DFT-PBEsol gives orthorhombic Ba1 Ca1 O6 Zr2 [Amm2, orthorhombic] a D_calc of 5.284 g/cm3, a mean nearest-neighbour (NN) spacing of 2.144 Å, an a of 8.256 Å, a lattice parameter b of 5.833 Å, a unit cell dimension c of 5.950 Å and an average distance from the Ca site to its 12 nearest neighbors of 2.908 Å.
PET-MAD-S 1.6+D3(BJ) (machine-learned potential) gives demicheleite-(Br) (BiSBr) [Pnma] (-2% biaxial strain in the (010) plane) a strain-induced change in total energy of 2.631 meV per atom and a mean in-plane stress σ∥ (positive = tensile) of -0.779 GPa.
DFT-PBE predicts that orthorhombic Mo1 Ru11 [Pmm2, orthorhombic] has a density of electronic states g(E) within roughly 0.4 eV on either side of the Fermi level of 0.864 states/eV per atom.
DFT (r2SCAN) predicts that trigonal Al3 B1 Ga5 N12 Sc3 [P31m, trigonal] ((10-10) biaxial strain, ε = -2%) has a unit cell dimension c of 10.10 Å, a D_calc of 4.652 g/cm3, a mean nearest-neighbour (NN) spacing of 1.856 Å, a shortest Ga nearest-neighbour distance of 1.889 Å, a longest Ga–neighbour distance in the first coordination sphere of 2.058 Å and an out-of-plane strain normal to (10-10) of 1.623 %.
DFT (LDA) predicts that tetragonal Cu1 Sc1 Se4 Zn2 [I-42m, tetragonal] (in the CuZn2AlSe4 lattice) has a theoretical minimum direct band gap of 1.578 eV.
DFT (r2SCAN) predicts that tetragonal ordered Sc0.75In0.25N [P4/mmm, tetragonal] has a formation energy of -1.60 eV per atom.
DFT-PBEsol predicts that rhombohedral Hg1 Pb1 S1 Te1 [R3m, rhombohedral] has a wavenumber of the lowest-lying optical phonon at the Brillouin zone centre (negative if imaginary) of 53.48 1/cm.
DFT-PBE predicts that ScInN2 [C2/m] has a shortest Sc nearest-neighbour distance of 2.252 Å and a longest Sc–neighbour distance in the first coordination sphere of 2.310 Å.
DFT (LDA) gives ScYAl2N4 [P4/mmm] an electron effective mass m* of 0.26 m_0.
In the lab, unstrained BaAlGeH (P3m1) shows a volume of 21.32 Å³/atom (300 K, diffraction). DFT (LDA) predicts that BaAlGeH [P3m1] (-1.5% uniaxial strain along [0001]) has a V/N of 19.9 A^3/atom.
WC predicts that orthorhombic Au1 Cu1 O1 [Cmme, orthorhombic] has a theoretical minimum direct band gap of 0.186 eV.
DFT-PBEsol predicts that rhombohedral Ag2 C1 Mg2 O1 [R3m, rhombohedral] ((0001) biaxial strain, ε = -0.8%) has an out-of-plane strain normal to (0001) of 0.692 %.
vdW-DF-cx predicts that CuSn3O4 [P4mm] (+2% biaxial strain in the (001) plane) has a density of electronic states g(E) within roughly 0.2 eV on either side of the Fermi level of 0.251 states/eV per atom, a strain-induced change in total energy of 7.564 meV per atom and a mean in-plane stress σ∥ (positive = tensile) of 3.541 GPa.
DFT-PBEsol gives Cd3SeTe2 [I-4m2] (-1.2% uniaxial strain along [100]) a unit cell dimension c of 19.14 Å, a D_calc of 5.803 g/cm3, a mean nearest-neighbour (NN) spacing of 2.729 Å, a shortest Cd nearest-neighbour distance of 2.664 Å, a longest Cd–neighbour distance in the first coordination sphere of 2.796 Å and a mean transverse strain ε_trans of 0.421 %.
When unstrained O3 W1 (P21/c) is measured, the band gap is 2.7 eV. r2SCAN+SOC gives tetragonal O3 W1 [P-421m, tetragonal] (uniaxial strain ε = +1.5% along [110]) a theoretical VBM–CBM gap of 1.72 eV.
PET-OMat-S (machine-learned potential) gives orthorhombic Co1 Cu1 Nb1 [Imma, orthorhombic] a V/N of 13.3 A^3/atom.